Q: What does DFT-PBEsol give for gallium incorporated on the germanium sublattice ($\mathrm{Ga_{Ge}}$) (site 1 of 5) in monoclinic ordered Ge$_{2.5}$Si$_{0.5}$N$_4$ (Pm, No. 6) (1 in 10)?
A: The calculated widest gap near the Fermi level is 2.504 eV and the calculated gap between filled and empty levels is 0.000 eV.

Task: estimate the PBE0 result for neutral antisite carbon on the silicon sublattice ($\mathrm{C_{Si}}$) (site 2 of 3) in moissanite-6H (SiC) (48-atom cell).
Answer: calculated widest gap near the Fermi level 3.517 eV and calculated gap between filled and empty levels 3.517 eV
In experiments on undoped SiC (6H, P63mc), the band gap is 3.0 eV (298 K).

Q: What does DFT-PBEsol give for neutral antisite gallium on the arsenic sublattice ($\mathrm{Ga_{As}}$) in tetragonal Ga$_4$P$_2$SbAs (I$\bar{4}$, No. 82) (40-atom cell)?
A: The calculated widest gap near the Fermi level is 0.483 eV and the calculated gap between filled and empty levels is 0.000 eV.

Q: What does DFT-r2SCAN give for orthorhombic In$_3$PAs$_2$ (Pmm2, No. 25)?
A: The calculated widest gap near the Fermi level is 0.353 eV and the calculated gap between filled and empty levels is 0.353 eV.
When In3PAs2 (alloy, F-43m) is measured, the band gap is 0.7 eV (0 K, transmission edge and photoluminescence).

Task: estimate the DFT-r2SCAN result for orthorhombic ordered Mg$_{0.5}$Zn$_{0.5}$O (Cmmm, No. 65) (under +1.6% of biaxial strain in the (001) plane ({001} on the underlying tetragonal axes)).
Answer: calculated widest gap near the Fermi level 2.401 eV and calculated gap between filled and empty levels 2.401 eV
In the lab, Mg0.5Zn0.5O (alloy) shows a band gap of 4.5 eV (film, metastable solid solution).

Task: estimate the HSE06@PBE result for silicon incorporated on the germanium sublattice ($\mathrm{Si_{Ge}}$) (6-fold site) in monoclinic MgGeO$_3$ (Cm, No. 8) (1 in 6).
Answer: calculated widest gap near the Fermi level 2.157 eV and calculated gap between filled and empty levels 2.157 eV
In experiments on undoped MgGeO3 (Pbca), the optical gap is 5.68 eV (polycrystal, 295 K, diffuse reflectance).

Q: What does HSE06@PBE give for monoclinic HfSnO$_4$ (P2$_1$/m, No. 11)?
A: The calculated widest gap near the Fermi level is 4.518 eV and the calculated gap between filled and empty levels is 4.518 eV.

Task: estimate the optB88-vdW result for I substituting for Se in K4SeTe (R-3m) (14.3% I).
Answer: calculated widest gap near the Fermi level 1.845 eV and calculated gap between filled and empty levels 0.000 eV

Task: estimate the HSE06@PBE result for monoclinic GaAl$_2$N$_3$ (Cm, No. 8).
Answer: calculated widest gap near the Fermi level 4.458 eV and calculated gap between filled and empty levels 4.458 eV
Measurements on GaAl2N3 (alloy, P63mc) find a band gap of 4.87 eV (film, optical transmittance and reflectance).

Task: estimate the B3LYP result for the neutral magnesium self-interstitial ($\mathrm{Mg_{i}}$) in triclinic MgTiO$_3$ (P$\bar{1}$, No. 2) (30-atom cell).
Answer: calculated widest gap near the Fermi level 4.472 eV and calculated gap between filled and empty levels 0.829 eV
When undoped MgTiO3 (R-3) is measured, the band gap is 3.7 eV (298 K).

Task: estimate the DFT-PBEsol result for K2RbCl3 (I4/mmm).
Answer: calculated widest gap near the Fermi level 5.026 eV and calculated gap between filled and empty levels 5.026 eV

Q: What does HSE06@PBE give for rhombohedral BaPbSSe (R3m, No. 160)?
A: The calculated widest gap near the Fermi level is 2.387 eV and the calculated gap between filled and empty levels is 2.387 eV.

Task: estimate the DFT-PBE result for a neutral phosphorus vacancy ($\mathrm{V_{P}}$) in chalcopyrite MgSnP$_2$ (32-atom cell).
Answer: calculated widest gap near the Fermi level 0.658 eV and calculated gap between filled and empty levels 0.000 eV

Q: What does DFT-r2SCAN give for gallium incorporated on the tin sublattice ($\mathrm{Ga_{Sn}}$) in monoclinic SnGe$_2$SiO$_8$ (C2/m, No. 12) (1 in 4)?
A: The calculated widest gap near the Fermi level is 2.894 eV and the calculated gap between filled and empty levels is 0.000 eV.

Q: What does DFT-HSE06 give for the Pb_Na defect (site 1 of 2) in Na2H6SeSO10 (P1, No. 1) (sublattice concentration 1/4) (remark: doubtful)?
A: The calculated widest gap near the Fermi level is 2.596 eV.

Task: estimate the DFT-PBEsol result for hexagonal ZnTe (P6$_2$22, No. 180).
Answer: calculated widest gap near the Fermi level 0.494 eV and calculated gap between filled and empty levels 0.494 eV
When ZnTe (F-43m) is measured, the band gap is 2.26 eV (bulk).

Task: estimate the HSE06@PBE result for PbSb2O6-type CaSb$_2$O$_6$.
Answer: calculated widest gap near the Fermi level 4.786 eV and calculated gap between filled and empty levels 4.786 eV
Measurements on it find a band gap of 3.6 eV (layered structure).

Q: What does GFN1-xTB (tight binding) give for tellurium incorporated on the selenium sublattice ($\mathrm{Te_{Se}}$) (next to 3 Mo) in trigonal MoWS$_2$Se$_2$ (P3m1, No. 156) (1 in 8)?
A: The calculated widest gap near the Fermi level is 0.958 eV and the calculated gap between filled and empty levels is 0.958 eV.
Experiment gives MoWS2Se2 (alloy, P63/mmc) an optical gap of 1.74 eV (nanostructure, UV-Vis absorbance).

Q: What does PBE+D3(BJ) give for germanium incorporated on the gallium sublattice ($\mathrm{Ge_{Ga}}$) (next to 2 As and 2 P) in orthorhombic ordered GaP$_{0.75}$As$_{0.25}$ (Amm2, No. 38) (1 in 16)?
A: The calculated widest gap near the Fermi level is 0.969 eV and the calculated gap between filled and empty levels is 0.000 eV.
In experiments on GaP0.75As0.25 (alloy, F-43m), the band gap is 2.12 eV (300 K, indirect, single-crystal epitaxial film, optical measurement).

Q: What does DFT-PBE give for spinel MgIn$_2$O$_4$ (Fd$\bar{3}$m, No. 227)?
A: The calculated widest gap near the Fermi level is 1.829 eV and the calculated gap between filled and empty levels is 1.829 eV.

Q: What does WC give for neutral antisite gallium on the titanium sublattice ($\mathrm{Ga_{Ti}}$) in tetragonal GaTiTaO$_6$ (P4$_2$nm, No. 102) (36-atom cell)?
A: The calculated widest gap near the Fermi level is 1.894 eV and the calculated gap between filled and empty levels is 0.000 eV.

Q: What does HSE06@PBE give for a neutral O vacancy (site 5 of 6) in La3YO6 (P3m1) (30-atom cell)?
A: The calculated widest gap near the Fermi level is 3.760 eV and the calculated gap between filled and empty levels is 1.665 eV.

Q: What does HSE06+D3(BJ) give for arsenic incorporated on the selenium sublattice ($\mathrm{As_{Se}}$) in orthorhombic Mg$_2$CdSe$_2$S (Cmc2$_1$, No. 36) (25% As)?
A: The calculated widest gap near the Fermi level is 1.264 eV, the calculated gap between filled and empty levels is 1.129 eV, the net spin moment of the cell is 1 μB and the largest spin moment on one atom is 0.337 μB.

Q: What does AM05 give for neutral antisite aluminum on the arsenic sublattice ($\mathrm{Al_{As}}$) in WZ AlAs (72-atom cell) (remark: doubtful: the moment doesn't fit the electron count, so bands are partly filled on this k-mesh)?
A: The calculated widest gap near the Fermi level is 0.907 eV and the calculated gap between filled and empty levels is 0.000 eV.
Experiment gives undoped AlAs (F-43m) a band gap of 2.16 eV (298 K).